Computed values

## Mo₃CrN₄ in #10, (001)-plane biaxial strain: +3%
DFT (PBEsol) results
remark: doubtful
atomic volume: 9.8 Å³/atom

## manganese disulphide in #58, (001)-plane biaxial strain: +3%
SevenNet-l3i5 (machine-learned potential) results
atomic volume: 14.5 Å³/atom
experiment: unstrained MnS2 (Pa-3): volume 18.76 Å³/atom (diffraction)